Computed values

Al3 V2 [No. 12] | r2SCAN | electron-phonon mass enhancement parameter λ: 0.199 | electron MFP at room temperature: 12.05 nm
molybdenum, (110)-plane biaxial strain: -0.8% | r2SCAN | electron-phonon mass enhancement parameter λ: 0.417 | electron MFP at room temperature: 13.48 nm; vs measured: unstrained Mo (Im-3m): electron–phonon coupling constant 0.41 (by McMillan's formula, inverted McMillan formula from Tc and the Debye temperature)
Ga1 In2 N1 Sb2 [No. 156], (11-20)-plane biaxial strain: -1.5% | PBEsol (remark: doubtful) | electron-phonon mass enhancement parameter λ: 0.518 | electron MFP at room temperature: 4.098 nm
NiAs-type TiAs [P63/mmc], +4.5% shear strain between [11-20] and [1-100] | PBEsol | electron-phonon mass enhancement parameter λ: 0.351 | electron MFP at room temperature: 3.643 nm
Mo1 W3 [No. 63] | PBEsol | electron-phonon mass enhancement parameter λ: 0.302 | electron MFP at room temperature: 15.93 nm
Cd1 Si1 Sr2 [No. 38], at the lattice parameters of Sr2InSi | r2SCAN (remark: doubtful) | electron-phonon mass enhancement parameter λ: 0.346 | electron MFP at room temperature: 3.521 nm
tricopper germanide [No. 221] | PBEsol | electron-phonon mass enhancement parameter λ: 0.319 | electron MFP at room temperature: 12.89 nm
C5 Mo2 W3 [No. 38], at the lattice parameters of Ta2W3C5 | r2SCAN | electron-phonon mass enhancement parameter λ: 0.179 | electron MFP at room temperature: 18.98 nm